Simulation summary

Ta$_{3}$Co (#123) by hybrid DFT (HSE06) => bulk modulus K 221 GPa
InGaS$_{3}$ (#36) by r²SCAN+D3(BJ)+SOC => atomic volume 22.3 A^3/atom
GaInAsSb (#156) by BEEF-vdW => wavenumber of the lowest-lying optical phonon at the Brillouin zone centre (negative if imaginary) 25.35 cm^-1
LiYLuF$_{7}$ (#38) by DFT-PBEsol => heat of formation -3.73 eV atom⁻¹
Cu$_{2}$HgGeS$_{2}$Se$_{2}$ (#42) by PET-OMAD-S (machine-learned potential) => wavenumber of the lowest-lying optical phonon at the Brillouin zone centre (negative if imaginary) 36.73 cm^-1, lattice thermal conductivity (κ$_{xx}$ + κ$_{yy}$ + κ$_{zz}$)/3 at 300 K 1.466 W/mK, average lattice thermal conductivity of the isotopically pure crystal at 300 K 1.473 W/mK
RuIr$_{2}$Ag (#156) by DFT-PBEsol => DOS within ~0.2 eV of E$_{F}$ 1.142 states/eV per atom, mean magnitude of the group velocity on the Fermi surface 3.469 10⁵ m/s, G$_{Hill}$ 98.59 GPa, VRH Young's modulus 263.5 GPa, elastic stiffness constant C$_{11}$ 482.9 GPa, elastic stiffness constant C$_{12}$ 195.2 GPa
LiCO$_{3}$ (#167) by DFT-PBEsol => 589 nm reflectivity 16.24 %, RI at 589 nm 2.038, k (589 nm) 0.709, RI at 193 nm 1.841, k (193 nm) 0.023
CuPt-ordered Ga$_{2}$PAs, ε$_{biax}$ = +1% in the (0001) plane by DFT-PBEsol => elastic strain energy 1.955 meV atom⁻¹, half-trace of the in-plane stress tensor (compression negative) 1.701 GPa
CaAg$_{3}$Si$_{2}$ (#65) by DFT (r2SCAN) => D$_{calc}$ 6.224 g/cm³, average nearest-neighbor distance ⟨d$_{NN}$⟩ 2.746 Å, a-axis length 5.294 Å, unit-cell edge length b 9.603 Å, c-axis lattice parameter 4.406 Å, ⟨d$_{NN}$⟩ (Si site, 8-fold coordination) 2.680 Å
Sr$_{2}$PdH$_{4}$ (#139) by DFT (r2SCAN) => D$_{calc}$ 4.522 g/cm³, average nearest-neighbor distance ⟨d$_{NN}$⟩ 2.092 Å, a-axis length 3.817 Å, c-axis lattice parameter 14.40 Å, ⟨d$_{NN}$⟩ (Sr site, 8-fold coordination) 2.576 Å
Cu2SnCl6 (R3) by r²SCAN+rVV10 => calculated E$_{g}$ (direct) 0.988 eV
SrPdH$_{4}$ (#71), +3% [001]/[100] shear strain by hybrid DFT (HSE06) => calculated E$_{g}$ (direct) 3.287 eV, elastic strain energy 0.283 meV atom⁻¹, shearing stress 0.244 GPa
Ba$_{3}$In$_{4}$O$_{9}$ (#148) by evGW0@r²SCAN => calculated E$_{g}$ (direct) 3.121 eV
TlHfS$_{2}$Cl (#11) by hybrid DFT (HSE06) => atomic volume 27.3 A^3/atom
TaRh7 (Fm-3m) by DFT-PBEsol => resistivity ρ at 300 K 11.4 μΩ-cm
CsYHgBr$_{6}$ (#149), P = 3 GPa by DFT (r2SCAN) => dilatation ΔV/V -17.21 %
Ru$_{2}$Rh (#155) by WC => DOS within ~0.2 eV of E$_{F}$ 0.864 states/eV per atom
A15 Ta$_{3}$Sb by DFT-PBEsol => DOS within ~0.2 eV of E$_{F}$ 0.405 states/eV per atom
MgHgZn$_{2}$Te$_{4}$ (#115) by DFT-PBEsol => atomic volume 30.8 A^3/atom
Mg2CdZnO4 (R-3m), at 10 GPa by DFT (r2SCAN) => atomic volume 9.8 A^3/atom
AcZn2VN4 (I-42m), -2% uniaxial strain along [001] by r²SCAN+rVV10+SOC => elastic strain energy 1.557 meV atom⁻¹, uniaxial stress σ (positive in tension) -1.977 GPa
MnFe$_{2}$Hf$_{3}$Sb$_{6}$ (#162) by PBEsol+SOC (remark: doubtful: it includes the strain energy of another functional's geometry) => mixing enthalpy with respect to P$\bar{3}$m1 MnHfSb$_{2}$ and P$\bar{3}$m1 FeHfSb$_{2}$ 1.313 meV atom⁻¹
Zn2GaPN4 (I-4), +3% biaxial strain in the (001) plane, other dimensions held by PET-MAD-S 1.6 (machine-learned potential) => wavenumber of the lowest-lying optical phonon at the Brillouin zone centre (negative if imaginary) 168.1 cm^-1
RbPtO$_{6}$Cl (#149), [0001] axis strained uniaxially by +1% by optB88-vdW => calculated bandgap energy 0.87 eV
Cs2AgIrCl6 (P-3m1) by MS-PBEl => average electron effective mass 1.80 m0
Cu$_{2}$MgGeSe$_{4}$ (#121) by OFR2 => atomic volume 22.2 A^3/atom
NaRuF6 (R-3), (0001) plane strained biaxially by -1% by DFT (r2SCAN) => atomic volume 14.4 A^3/atom
SrAgAsO4 (Cmcm) by DFT-PBEsol => calculated bandgap energy 1.29 eV
Hg$_{4}$SiGe$_{3}$Te$_{4}$ (#156) by r²SCAN+SOC => atomic volume 27.6 A^3/atom
GaGeBi (R-3m) by DFT (LDA) => heat of formation 0.12 eV atom⁻¹
L12 TiRh$_{3}$, [111] axis strained uniaxially by -1.5% by PET-MAD-S 1.6 (machine-learned potential) => atomic volume 13.9 A^3/atom; vs experiment: unstrained TiRh3 (Pm-3m): volume = 13.96 Å³/atom (diffraction)
BaZn$_{2}$O$_{3}$ (#71) by DFT-PBEsol => atomic volume 13.2 A^3/atom